Simulation summary

At the PET-MAD-S 1.6 (machine-learned potential) level, Al3As2Sb (space group Imm2) shows an average volume per atom of 25 Å3/atom. According to r²SCAN, Hf3NbO8 (space group P-4m2) ((110) biaxial strain, ε = -0.8%) has an εzz (z normal to the (110) plane) of 0.387 %. At the PBEsol level, anatase-type zirconium(IV) oxide (space group I41/amd) (uniaxial [001] strain of -1.5%) shows a length of lattice vector a of 4.020 Å, a cell length c of 10.50 Å, a ρ_calc of 4.822 g/cm³, a mean nearest-neighbor separation of 2.070 Å, a minimum first-shell distance around Zr of 2.070 Å and a longest Zr–X distance (X = first-shell neighbor) of 2.133 Å. Experimentally, unstrained ZrO2 (phase not stated) has a density of 5.68 g/cm³ (powder, 298 K). At the LDA level, 1T-lithium titanium disulfide (space group P-3m1) shows an average volume per atom of 15 Å3/atom. Experiment gives LiTiS2 (P-3m1) a volume of 16.03 Å³/atom (diffraction). According to PBEsol, Li6CTe (space group P-6m2) has an electronic density of states near the Fermi level (within about 0.2 eV) of 0.110 states/eV per atom. At the PET-OMat-S (machine-learned potential) level, tetrairon mononitride (space group Pm-3m) shows a GH of 34.09 GPa, an isotropic Young's modulus in the Voigt–Reuss–Hill (VRH) scheme of 93.77 GPa, a C11 of 196.3 GPa, a C12 of 90.22 GPa, a C44 of 25.16 GPa and a Poisson's ratio (Voigt–Reuss–Hill average) of 0.376. Measurements on Fe4N (Pm-3m) find a Young's modulus of 159 GPa (γ'). According to PBEsol, Ni8GeSi3 (space group Imm2) (external pressure of 6 GPa) has an average volume per atom of 11 Å3/atom. According to rSCAN, MoWN2 (space group P4/mmm) has an electronic density of states near the Fermi level (within about 0.2 eV) of 0.768 states/eV per atom and a Fermi-surface average of vF of 5.169 10⁵ m/s. At the PBEsol level, antimony sesquioxide (space group Fdd2) (at the lattice parameters of Au2O3) (remark: doubtful) shows a direction-averaged hole mass mh (harmonic mean) of 0.374 mₑ. According to MACE-MPA-0 (machine-learned potential), Li2ScAsS4 (space group C2/m) has a GH of 35.39 GPa, an isotropic Young's modulus in the Voigt–Reuss–Hill (VRH) scheme of 88.27 GPa, a Poisson's ratio (Voigt–Reuss–Hill average) of 0.247, a vL (polycrystal) of 5.927 km/s, a transverse wave speed cT in a polycrystalline solid of 3.435 km/s and a θD from elastic constants of 432.1 K. According to GFN1-xTB (tight binding), WMo3S6Se2 (space group Pm) (uniaxial [010] strain of -0.5%) (remark: doubtful: it relaxed to a cell whose proportions differ from the given one's by over 8%) has an average volume per atom of 18 Å3/atom. According to PBEsol, Ti2Si3C5 (space group R3m) ((0001) biaxial strain, ε = -2.4%) has an average volume per atom of 11 Å3/atom. At the PBE level, Sn3PbSi (space group R3m) shows a formation energy from the elements of 0.2 eV/atom. According to r²SCAN, zinc diselenite (space group Pbcn) has a formation energy from the elements of -1.0 eV/atom. Measurements on it find a formation enthalpy of -888.3 kJ/mol (298 K, approximate, derived from dissolution enthalpy, acid solution calorimetry). At the PBE level, a 2D form of PbSnO2 (strained +1.6% along both in-plane axes) shows an electron band mass of 0.53 mₑ. At the MACE-MPA-0+D3(BJ) (machine-learned potential) level, GaTiTaO6 (space group P42nm) shows an average volume per atom of 11 Å3/atom.